Computed values

Compound  Symmetry  System  Method  Remark  Result  experiment
CrCuTe₂  No. 8  -  HSE06 hybrid DFT  not the ground state  net magnetic moment 0.00 μB per atom  -
SeO₂ (selenious anhydride)  No. 141  -  r2SCAN+D3(BJ)  -  volume 12.8 Å³ per atom  SeO2 (P42/mbc): volume 14.65 Å³/atom (173 K, diffraction)
IrLa₂Ba  No. 166  (0001) plane strained biaxially by +0.5%  r2SCAN meta-GGA  doubtful  mean Fermi velocity 3.092 10⁵ m/s  -
Ir7Al3  C2/m  +2% biaxial strain in the (010) plane  r2SCAN meta-GGA  -  strain normal to the (010) plane -2.056 %  -
Ni2Ge  P63/mmc  -0.8% uniaxial strain along [11-20]  rSCAN  -  density of states within about 0.2 eV of the Fermi level 0.580 states/eV per atom  -
ordered In₀.₁₂₅Ga₀.₃₇₅Al₀.₅N  No. 156  +1.5% [0001] uniaxial strain  DFT (PBEsol)  -  calculated smallest direct gap 1.183 eV  -
Zr6InBi  Pm-3  -  r2SCAN meta-GGA  -  bulk modulus 102 GPa  -
Pb₂GeO₄ (lead orthogermanate)  No. 139  -  r2SCAN meta-GGA  -  hole mass (harmonic mean over directions) 0.838 m_e; median energy of the optical transitions 6.426 eV  -
GaNi₂Mg  No. 123  -  HSE06 hybrid DFT  -  density of states within about 0.4 eV of the Fermi level 0.378 states/eV per atom  -
CuRu₂Ti₃  No. 123  +0.8% [001] uniaxial strain  DFT (PBEsol)  -  volume 14.1 Å³ per atom  -
TiSTe  No. 166  -  rev-vdW-DF2  -  calculated band gap 0.00 eV  -
Cu₄Pd  No. 84  (001) plane strained biaxially by +2.4%  r2SCAN+rVV10  -  calculated band gap 0.00 eV  -